DFT results

At the PBEsol level, delafossite CuAlO2 in R-3m, no. 166 (+1% (0001) biaxial strain, out-of-plane dimension fixed) (remark: without LO-TO splitting) shows a highest optical phonon frequency at Γ of 743 cm-1. Measurements on unstrained CuAlO2 (rhombohedral delafossite, R-3m) find a highest zone-centre phonon of 767.2 cm⁻¹ (Raman spectroscopy).
At the PBEsol level, Ag shows a mean atomic volume of 16.7 Å³ per atom. Experiment gives it a volume of 17.06 Å³/atom (diffraction).